Computed values

CdHgS2 (R3m, No. 160)
functional: DFT (PBEsol)
atomic volume: 25.1 Å3/atom

CoAgGaSb (Pmn2_1, No. 31)
functional: r2SCAN meta-GGA
electronic DOS in a window of about ±0.2 eV centered on the Fermi energy: 0.548 states/eV per atom

ε-InSe, -2.4% biaxial strain in the (0001) plane
functional: GW (G0W0 from PBE)
calculated E_g: 1.35 eV
measured: unstrained InSe (P-6m2): band gap = 1.31 eV (4 K, near-band-edge photoluminescence peak)

WMoIr2Co4 (Amm2, No. 38)
functional: PET-OMat-S (machine-learned potential)
shear modulus (VRH average): 140.9 GPa
Hill Young's modulus E_H: 359.5 GPa
ν_H: 0.276
longitudinal wave velocity of the polycrystalline aggregate: 5.579 km s⁻¹
v_t (polycrystal): 3.104 km s⁻¹
Debye temperature from elastic wave velocities: 440.2 K

GaScN2 (P4/mmm), on the lattice of GaAlN2
functional: WC
calculated lowest direct bandgap: 0.634 eV

Na2Ni2B2O7 (Cc, No. 9)
functional: r2SCAN meta-GGA
largest on-site spin moment: 1.880 Bohr magnetons

PtPdGa2 (P4/mmm, No. 123), on the lattice of PtNiGa2
functional: DFT (PBEsol)
calculated E_g: 0.00 eV

CuAu-I ordered InGaAs2
functional: DFT (PBE)
atomic volume: 26.8 Å3/atom

TaCoCuAl (Pmm2, No. 25)
functional: SCAN
remark: doubtful: it includes the strain energy of another functional's geometry
formation energy per atom: -0.05 eV per atom

K2PbIF6 (Fm-3m, No. 225)
functional: DFT-LDA
atomic volume: 21.4 Å3/atom

Pt2NiPdGe2Si2 (Pm, No. 6)
functional: AM05
remark: doubtful: it includes the strain energy of another functional's geometry
formation energy per atom: -0.54 eV per atom

Ga4PN3 (P-43m, No. 215), at 10 GPa
functional: DFT-LDA
softest optical mode frequency at q = 0 (negative if unstable): 149.9 cm⁻¹